Computed values

Crystal & Symmetry & System & experiment & Method & Remark & Result \\
\hline
Hf2S8SnZr & #1 & at p = 0.5 GPa & - & rev-vdW-DF2 & - & V/N 22 Å^3/atom \\
Ga2MgN4Sn & #25 & uniaxial strain ∥ [010]: -2.4% & - & HSE06 & - & V/N 12 Å^3/atom \\
C8H10 & P21/c & at 4 GPa & C8H10 (P21/c) at ambient pressure: volume = 9.18 Å³/atom (160 K, diffraction) & PET-OMat-S+D3(BJ) (machine-learned potential) & - & V/N 7 Å^3/atom \\
CuGaO2 & Pm & - & - & r2SCAN & - & net magnetic moment μ 0.0 μB/atom \\
Th3P4-type S4Sm3 & - & - & - & MACE-MPA-0 (machine-learned potential) & - & formation energy -2.0 eV per atom \\
Al3Ba2GaO8 & #143 & - & - & HSE06 & - & calculated lowest direct band-gap energy E_dir 5.578 eV \\
LiRbSe & #129 & uniaxial strain ∥ [100]: +2.4% & - & LDA & - & calculated energy gap 2.2 eV \\
hcp aluminum & #194 & uniaxial strain ∥ [0001]: +0.8% & unstrained Al (Fm-3m): volume = 16.41 Å³/atom (diffraction) & LDA & doubtful: the k-mesh, or the interpolation on it, may be too coarse & V/N 16 Å^3/atom \\
As3Na2Pb4Rb2Sb & #8 & +1% biaxial strain parallel to (001) & - & PBEsol & - & V/N 33 Å^3/atom \\
C2H2N6O4 & #14 & at p = 4.5 GPa & C2H2N6O4 (P21/c) at ambient pressure: volume = 11.47 Å³/atom (293 K, diffraction) & r2SCAN+D4 & - & V/N 9 Å^3/atom \\
O2Sr2Te2Zr & #139 & - & - & r2SCAN & - & calculated lowest direct band-gap energy E_dir 1.152 eV \\
Cu2O5Sr2 & #55 & uniaxial strain ∥ [100]: +2.4% & - & r2SCAN+SOC & - & near-Fermi-level density of states (DOS, window half-width ≈ 0.4 eV) 0.465 states/eV per atom \\
C14H14N4O6 & #2 & - & a = 3.671, b = 7.603, c = 12.478 Å (single crystal, 100 K, single-crystal X-ray diffraction, on the paper's own axes) & r2SCAN+D3(BJ) & - & b 7.404 Å; lattice parameter c 12.35 Å; density 1.685 g/cm^3; mean NN distance 1.135 Å; minimum first-shell coordination distance d_min of O 1.239 Å; maximum distance from O to its first-shell neighbors 1.269 Å \\
O9Pb3TaZr2 & #164 & - & - & vdW-DF & - & near-Fermi-level density of states (DOS, window half-width ≈ 0.4 eV) 0.327 states/eV per atom \\
Hg2MgTe6Zn3 & #8 & - & - & PBEsol & - & directionally averaged hole effective mass (harmonic mean) 0.128 m_e \\
RhC6N6H3 & #162 & -2.4% biaxial strain parallel to (0001) & - & PET-OMat-S (machine-learned potential) & - & strain energy Es 1.126 meV/atom; average in-plane stress (tensile positive) -0.505 GPa \\
FeLiS2 & #122 & - & - & HSE06 & - & density 2.632 g/cm^3; mean NN distance 2.310 Å; a-axis length 5.564 Å; lattice parameter c 10.35 Å; Li-site bond length averaged over the 4 nearest neighbours 2.453 Å \\
Ag2Ir5 & I4/mmm & - & - & HSE06 & - & near-Fermi-level density of states (DOS, window half-width ≈ 0.2 eV) 0.518 states/eV per atom \\
Mg3SSe3Sn & #8 & - & - & PBEsol & - & CBM effective mass 0.32 m_e \\
AlMo4Ru3 & #47 & lattice fixed to that of Ti4Ru3Al & - & LDA & - & calculated energy gap 0.0 eV \\
La3PtPd8 & R-3m & - & - & AM05 & doubtful: it includes the strain energy of another functional's geometry & formation energy -0.7 eV per atom \\
In2K2S3Te & #5 & +1% biaxial strain parallel to (010) & - & PET-OMat-S (machine-learned potential) & - & strain energy Es 0.811 meV/atom; average in-plane stress (tensile positive) 0.363 GPa \\
NbPt2 & #227 & lattice fixed to that of NbNi2 & - & r2SCAN & - & calculated energy gap 0.0 eV \\
PbSn4 & #164 & lattice fixed to that of In4Pb & - & r2SCAN-L & - & near-Fermi-level density of states (DOS, window half-width ≈ 0.2 eV) 0.538 states/eV per atom \\